Calculated properties

bismuth oxyfluoride (BiOF) (space group P4/nmm) by r2SCAN meta-GGA -> E_form -1.78 eV/atom
thallium silver sulfide TlAgS (space group Pnma) by r2SCAN+rVV10 -> E_form -0.28 eV/atom; vs measured: formation enthalpy -72.91 kJ/mol (298 K, EMF)
Ba4Ni3O9 (space group P312) by r2SCAN+U -> E_form -1.98 eV/atom
gold iridium fluoride AuIrF₈ (space group C2/m) by DFT (PBE) -> E_form -1.26 eV/atom
thallium molybdenum telluride Tl₃Mo₃Te₄ (space group P6₃/m), no spin by r2SCAN meta-GGA -> E_form -0.36 eV/atom
manganese thallium arsenide MnTlAs (space group P4/nmm) by r2SCAN meta-GGA -> E_form -0.31 eV/atom
NaIn5Se5S3 (space group R3m) by r2SCAN+rVV10 -> E_form -0.80 eV/atom
Ba2SeCl2 (space group P-3m1) by DFT (PBE) -> E_form -2.39 eV/atom